Calculated properties

HgBeTe2 (mercury beryllium telluride) (space group I-42d), at 300 K by r2SCAN+rVV10 => cubic-to-harmonic force ratio in percent at classical thermal displacements 22, four-phonon scattering as a percentage of all scattering of heat-carrying phonons 25, tunnelling contribution as a percentage of thermal conductivity 5
La2ScCrS6 (lanthanum scandium chromium sulfide) (space group P21/c), at 600 K by r2SCAN => lattice thermal conductivity along the a axis 1.3 W m-1 K-1, κ_lat (b axis) 1.6 W m-1 K-1, lattice thermal conductivity along the c axis 1.6 W m-1 K-1
Ca2NiCoSi4O12 (space group C2), at 300 K by r2SCAN+U => phonon frequency at 50% of cumulative κ_lat (grain size 100 nm) 118 1/cm, phonon frequency at 90% of cumulative κ_lat (grain size 100 nm) 317 1/cm
BaP4Te2 (space group Pnma) by r2SCAN => valence band edge slope dE_v/dT at 300 K with fixed lattice parameters 0.23 meV/K, VBM ZPR (fixed lattice) 31 meV, fixed-lattice ΔE_VBM(300 K) 84 meV
Ag6TaVS8 (silver tantalum vanadium sulfide) (space group P-4m2) by r2SCAN+rVV10 and r2SCAN => hole Fröhlich coupling constant 0.287, polaron binding energy Ep (holes) 10 meV, effective mass of the hole polaron 0.81 m0, average ħω_LO 36 meV
InSbS (space group Cm) by r2SCAN + SOC (remark: The undoped crystal's own electrons and holes change the coefficient by 10 μV/K or more up to 10¹⁸ per cm³ at 900 K, and the second set's often at heavier doping and lower temperature too. Those values hang on the gap, and on giving electrons and holes the same relaxation time. r2SCAN usually makes a gap too narrow. HSE06 gives these bands a gap of 1.22 eV) => thermopower of the undoped material at 600 K assuming DOS-proportional scattering -681 μV K⁻¹, thermopower of the undoped material at 900 K assuming DOS-proportional scattering -426 μV K⁻¹
columbite-type MgV2O6, at 300 K by r2SCAN => phonon thermal conductivity in the a direction inside one 100 nm grain 3.2 W m-1 K-1, intragrain lattice thermal conductivity along b for a grain size of 100 nm 3.0 W m-1 K-1, lattice contribution to the thermal conductivity along c within one grain of size 100 nm 5.9 W m-1 K-1
BaAuSe3 (space group P21/m) by HSE06 + SOC => thermoelectric power of the undoped crystal at 300 K -2 μV K⁻¹, thermoelectric power of the undoped crystal at 600 K -1 μV K⁻¹, thermoelectric power of the undoped crystal at 900 K -1 μV K⁻¹
SrHfO3 (strontium hafnium oxide) (space group P4/mbm), mobile holes (h⁺) by r2SCAN + SOC => Seebeck coefficient (1e+18 cm⁻³ doping, 900 K) 849 μV K⁻¹, Seebeck coefficient (1e+19 cm⁻³ doping, 900 K) 651 μV K⁻¹, Seebeck coefficient (1e+20 cm⁻³ doping, 900 K) 453 μV K⁻¹, Seebeck coefficient (1e+21 cm⁻³ doping, 900 K) 262 μV K⁻¹
YSbS3 (space group P21/m) by HSE06 + SOC => σ/τ (undoped, 900 K) 0.0021 ×10¹⁸ per Ω m s
Ag5Cr2F12 (space group C2/m) by r2SCAN+U (remark: without LO-TO splitting) => ω_max(Γ) 568 1/cm
MoN2 (molybdenum nitride) (space group P-6m2), free carriers (electrons) by HSE06 + SOC => Seebeck coefficient (1e+18 cm⁻³ doping, 300 K) -485 μV K⁻¹, Seebeck coefficient (1e+19 cm⁻³ doping, 300 K) -291 μV K⁻¹, Seebeck coefficient (1e+20 cm⁻³ doping, 300 K) -122 μV K⁻¹, Seebeck coefficient (1e+21 cm⁻³ doping, 300 K) -44 μV K⁻¹
Pb2ZrTiO6 (space group P4mm) by HSE06 => ε∞ 5.40, refr. index 2.32, birefringence Δn 0.049, reflectivity below the band gap 0.159, electronic dipole polarizability 19.6 Å³ per formula unit [experiment: PbZr0.5Ti0.5O3 (alloy, P4mm): refractive index 2.54 (film, ellipsometry at 633 nm); PbZr0.5Ti0.5O3 (perovskite, P4mm): electronic permittivity 5.64 (film, spectroscopic ellipsometry)]
skutterudite RhAs3, mobile holes (h⁺) by HSE06 + SOC => max. power factor/τ (T = 300 K) 0.65 ×10¹⁰ W/(m K² s), max. power factor/τ (T = 600 K) 2.5 ×10¹⁰ W/(m K² s), max. power factor/τ (T = 900 K) 5.0 ×10¹⁰ W/(m K² s)
Li3Ca2USe6 (lithium calcium uranium selenide) (space group C2/m) by r2SCAN => highest lattice vibrational frequency 314 1/cm, highest longitudinal-optic mode frequency at the Brillouin zone centre 284 1/cm, average phonon frequency ⟨ω⟩ 150 1/cm, Debye temperature θD from the average phonon frequency 288 K, largest gap in the vibrational density of states (VDOS) 0 1/cm, ZPE 27.9 meV per atom
CdSnSbAs (space group Cc), at 300 K by r2SCAN+rVV10 => median mean free path of heat-carrying phonons 190 nm, median group velocity of heat-carrying phonons 1.9 km/s, median relaxation time τ of the heat carriers 95 ps